spinel Co2SiO4, +1.6% (110) biaxial strain / r2SCAN / net magnetic moment μ: 0.86 μ_B/atom
B2 VFe, -0.5% (001) biaxial strain / LDA / net magnetic moment μ: 0.36 μ_B/atom; vs experiment: unstrained VFe (Pm-3m): saturation moment per atom = 0.41 μB (saturation magnetisation)
Ni2Pd in P-3m1 / SCAN / net magnetic moment μ: 0.62 μ_B/atom
Zr2V3N5 in R-3m, on the lattice of Zr2Nb3N5 / PBE (remark: doubtful) / net magnetic moment μ: 0.14 μ_B/atom
CoAu2Cu in C2/m, #12 / r2SCAN / net magnetic moment μ: 0.50 μ_B/atom
SrGd2Tl2P4 in Pnnm, #58 / PBE+U / net magnetic moment μ: 1.55 μ_B/atom
VO in I4/mmm, #139, 2 GPa / rSCAN / net magnetic moment μ: 0.00 μ_B/atom
Fe2AsCl, two-dimensional (2D) nanosheet / PBE / net magnetic moment μ: 1.17 μ_B/atom
Mg3MnO4 in C2/m, #12, under uniaxial strain of -1.5% in the [001] direction / PBEsol / net magnetic moment μ: 0.00 μ_B/atom
Co5CuSn2 in Pmm2, #25 / PBEsol / net magnetic moment μ: 0.64 μ_B/atom
Ba4Co2P3Cl3 in C2/m, #12 / PBEsol / net magnetic moment μ: 0.30 μ_B/atom
CrF2 in P21/c, #14, -1.2% (100) biaxial strain / r²SCAN+rVV10 / net magnetic moment μ: 1.33 μ_B/atom
MnFePd in P3m1, #156 / PBE (remark: not the ground state) / net magnetic moment μ: 2.28 μ_B/atom
CaCr4S8 in R-3m, #166, FM spin arrangement / LDA / net magnetic moment μ: 0.77 μ_B/atom
grattarolaite (Fe3PO7) in R3m, -2.25% biaxial strain in the (0001) plane, other dimensions held / HSEsol (remark: not the ground state) / net magnetic moment μ: 1.36 μ_B/atom
Eu3Sb5O12 in I-43m, #217 / PBEsol / net magnetic moment μ: 0.90 μ_B/atom
YCr9Si2 in I41/amd, #141 / PBE / net magnetic moment μ: 0.00 μ_B/atom
MgMn4S6 in R-3, -3.6% biaxial strain in the (0001) plane / PBEsol / net magnetic moment μ: 0.02 μ_B/atom
FeCoPdNi in Pmmm, #47, +3.6% shear deformation between [001] and [100] / PBEsol / net magnetic moment μ: 1.38 μ_B/atom; vs experiment: unstrained Fe0.25Co0.25Ni0.25Pd0.25 (alloy, Fm-3m): saturation moment per atom = 1.458 μB (50 K, isothermal magnetization curve)
Fe4Co3Pd in P4/mmm / PBE / net magnetic moment μ: 2.09 μ_B/atom
PtNiO2 in R-3m / PBE (remark: not the ground state; doubtful: the run may have ended in a false, metastable or unconverged electronic or spin state) / net magnetic moment μ: 0.00 μ_B/atom
TiMn2 Laves phase, +2.4% (0001) biaxial strain / PBE (remark: doubtful) / net magnetic moment μ: 0.32 μ_B/atom
CrNbO4 in I41md / PBE / net magnetic moment μ: 0.50 μ_B/atom
CuF2 in Pbca, #61, under uniaxial strain of -1% in the [100] direction / HSEsol / net magnetic moment μ: 0.00 μ_B/atom